First-principles data

Task: estimate the r2SCAN result for Na3GaS3 [P21/c].
Answer: shear modulus 11.1 GPa, Young's modulus 29.6 GPa, Poisson ratio 0.33, density 2.49 g/cm³, hydrostatic bulk modulus 28.0 GPa and universal anisotropy index 1.2

Q: What does r2SCAN+rVV10 give for PbAg₂Rb₃Cl₉ [P-3m1]?
A: The volume is 28.2 Å³/atom.

Experimentally, RhSb2 (P21/c) has a volume of 21.58 Å³/atom (diffraction).
Task: estimate the r2SCAN result for arsenopyrite-type rhodium diantimonide.
Answer: volume 22.2 Å³/atom

Task: estimate the r2SCAN result for DyAuIn [P-62m].
Answer: unscreened plasma energy of free electrons 3.40 eV, least unscreened plasma energy over polarisations 1.71 eV, lowest plasmon 12.60 eV, sunlight absorbed by an opaque piece 42 %, daylight through a 10 nm film 23 % and width of hyperbolic range 0.32 eV

Task: estimate the r2SCAN result for AgFr₂F₄ [Cmce].
Answer: magnetisation 0.075 T

Q: What does r2SCAN give for V₄SbSe₈ [I-4m2]?
A: The band centre from the Fermi level (filled shells, Se 4p) is -3.20 eV.

Q: What does r2SCAN give for NpK₃F₆ [P2₁/c]?
A: The energy of formation is -3.40 eV/atom.

Q: What does r2SCAN give for In₁₂Ir₇Sr₂ [P-6]?
A: The plasma frequency is 3.44 eV, the rms Fermi velocity is 4.30 ×10⁵ m/s, the resistivity times mean free path is 19.3 ×10⁻¹⁶ Ω m², the lowest plasma frequency is 2.64 eV, the highest plasma frequency is 4.64 eV and the resistivity times mean free path along best axis is 11.5 ×10⁻¹⁶ Ω m².